DFT results

## DyY (P-6m2)
DFT-LDA results
magnetic moment: 2.32 μ_B/atom

## TiNiSi2 (titanium nickel silicide) (P4/mmm, tetragonal)
GGA-PBE results
lattice parameter along the a axis: 3.812 Å
cell length c: 3.536 Å
volumetric mass density: 5.258 g/cm³
average distance from each atom to its closest neighbor: 2.600 Å

## In2PAs (Cm, monoclinic), uniaxial strain ∥ [100]: -2%
GGA-PBE results
lattice parameter along the a axis: 21.86 Å
b: 4.330 Å
cell length c: 7.418 Å
volumetric mass density: 5.019 g/cm³
average distance from each atom to its closest neighbor: 2.601 Å
shortest P–neighbor distance in the first coordination shell: 2.568 Å

## tetragonal LaOBiS2
PBE+D3(BJ) results
lattice parameter along the a axis: 4.021 Å
cell length c: 13.92 Å
volumetric mass density: 6.317 g/cm³
average distance from each atom to its closest neighbor: 2.521 Å
shortest S–neighbor distance in the first coordination shell: 2.501 Å
distance from sulfur to the furthest atom in its first coordination sphere: 2.859 Å
lab value: a = 4.065, c = 13.861 Å (tetragonal layered, CeOBiS2 type, 300 K, synchrotron powder XRD)

## BaPd2P2 (barium palladium phosphide) (P4/mmm, tetragonal)
GGA-PBEsol results
cell volume per atom: 19.9 Å³ per atom

## β-LiGaO2
MACE-MPA-0 (machine-learned potential) results
cell volume per atom: 11.3 Å³ per atom
lab value: volume 10.75 Å³/atom (diffraction)

## Hf3TiS8, sheet, +1% biaxial strain in its plane
HSE06+D3(BJ) results
theoretical electronic band gap: 1.55 eV

## MoVTe4 (P-6m2)
GGA-PBE results
average DOS within approximately ±0.2 eV of the Fermi level: 0.258 states/eV per atom
spin polarisation of the electronic states near the Fermi level: -26.09 %
maximum site-projected spin moment: 0.844 μB

## Y2InN3 (yttrium indium nitride) (Immm, orthorhombic)
PET-MAD-S 1.6 (machine-learned potential) results
bulk elastic modulus: 170 GPa

## BaAl2TiO6 (barium aluminum titanium oxide) (I-42m, tetragonal)
SevenNet-l3i5 (machine-learned potential) results
cell volume per atom: 11.0 Å³ per atom

## KLaTi2O6 (potassium lanthanum titanium oxide) (P4/mmm, tetragonal)
GGA-PBE results
volumetric mass density: 5.042 g/cm³
average distance from each atom to its closest neighbor: 2.114 Å
lattice parameter along the a axis: 3.931 Å
cell length c: 7.881 Å
mean distance d_avg of the 12 nearest atoms from the La site: 2.706 Å

## Cr2SiO4 (Fddd), -3% uniaxial strain along [001]
DFT-LDA results
maximum site-projected spin moment: 3.320 μB

## WMoO6 (P4/mmm)
PET-OMat-S (machine-learned potential) results
modulus of rigidity (Hill average): 127.5 GPa
polycrystalline Young's modulus (Hill): 317.1 GPa
second-order elastic constant C11: 561.9 GPa
second-order elastic constant C12: 29.43 GPa
second-order elastic constant C13: 28.07 GPa
second-order elastic constant C33: 561.5 GPa

## tetragonal Nb4N3, (100) in-plane biaxial strain of +2%
GGA-PBEsol results
average DOS within approximately ±0.2 eV of the Fermi level: 0.416 states/eV per atom
strain energy: 20.01 meV/atom
avg. in-plane stress (+ = tension): 13.17 GPa

## TaNbP2 (tantalum niobium phosphide) (Imm2, orthorhombic), (010) in-plane biaxial strain of +2.4%
r²SCAN results
theoretical electronic band gap: 0.00 eV

## Ga5PAs4 (I-4, tetragonal)
GFN1-xTB (tight binding) results
cell volume per atom: 23.7 Å³ per atom

## SiGe (R-3m), +2% biaxial strain in the (10-10) plane
DFT-LDA results
strain energy: 9.463 meV/atom
avg. in-plane stress (+ = tension): 3.527 GPa

## AuTe2I (Pmma, orthorhombic), (001) in-plane biaxial strain of -2.4%
r²SCAN results
lattice parameter along the a axis: 12.67 Å
b: 3.996 Å
cell length c: 4.926 Å
volumetric mass density: 7.708 g/cm³
average distance from each atom to its closest neighbor: 2.864 Å
shortest I–neighbor distance in the first coordination shell: 3.358 Å
lab value: AuTe2I (Pmma): a = 12.579, b = 4.056, c = 4.741 Å (diffraction, on the paper's own axes)

## RuNiSi2 (ruthenium nickel silicide) (P21, monoclinic)
MACE-MPA-0+D3(BJ) (machine-learned potential) results
cell volume per atom: 11.8 Å³ per atom

## SnGeSi2O8 (Pm, monoclinic), P = 5 GPa
GGA-PBE results
lattice parameter along the a axis: 4.368 Å
b: 2.875 Å
cell length c: 8.918 Å
volumetric mass density: 5.567 g/cm³
average distance from each atom to its closest neighbor: 1.837 Å
shortest Ge–neighbor distance in the first coordination shell: 1.874 Å

## tetragonal ZrOS, (001) in-plane biaxial strain of +1.5%
GW (G₀W₀@PBE) results
theoretical electronic band gap: 1.76 eV

## CdMnAsCl (R3m, rhombohedral), (10-10) in-plane biaxial strain of +1%
GGA-PBE results
remark: not the ground state
cell volume per atom: 27.9 Å³ per atom

## Sc2InAlO6 (scandium indium aluminum oxide) (R3, rhombohedral)
DFT-LDA results
remark: doubtful: it includes the strain energy of another functional's geometry
enthalpy of formation: -3.30 eV/atom

## KLiNb2Se6 (potassium lithium niobium selenide) (R32, rhombohedral)
MACE-MPA-0 (machine-learned potential) results
cell volume per atom: 25.1 Å³ per atom

## CdSn3O4 (cadmium tin oxide), nanosheet
HSE06@PBE results
theoretical minimum vertical band gap: 2.269 eV

## HfTi2NbN4 (P4mm)
GGA-PBEsol results
lattice parameter along the a axis: 3.068 Å
cell length c: 8.667 Å
volumetric mass density: 8.614 g/cm³
average distance from each atom to its closest neighbor: 2.105 Å
shortest Ti–neighbor distance in the first coordination shell: 2.026 Å
distance from titanium to the furthest atom in its first coordination sphere: 2.208 Å

## ScAl3O6 (scandium aluminum oxide) (R3, rhombohedral)
r²SCAN results
remark: doubtful
hole conductivity effective mass (directional harmonic mean): 1.047 m0

## GaAlN2 (gallium aluminum nitride) (P3m1, trigonal), +2% biaxial (0001) strain at constant perpendicular cell length
PBE+D3 results
strain energy: 12.49 meV/atom
avg. in-plane stress (+ = tension): 8.845 GPa

## Li2ClBr (P3m1, trigonal), (0001) in-plane biaxial strain of +1%
GW (G₀W₀@PBEsol) results
theoretical electronic band gap: 7.76 eV

## Ca2TiSiO6 (Fm-3m, cubic), (001) in-plane biaxial strain of +4.5%
DFT-LDA results
remark: doubtful
hole conductivity effective mass (directional harmonic mean): 1.132 m0

## TiSiO4 (P2, monoclinic), +3.6% biaxial (001) strain at constant perpendicular cell length
r2SCANh results
theoretical electronic band gap: 4.78 eV

## HfZrN2 (P-6m2)
DFT-LDA results
average DOS within approximately ±0.2 eV of the Fermi level: 0.252 states/eV per atom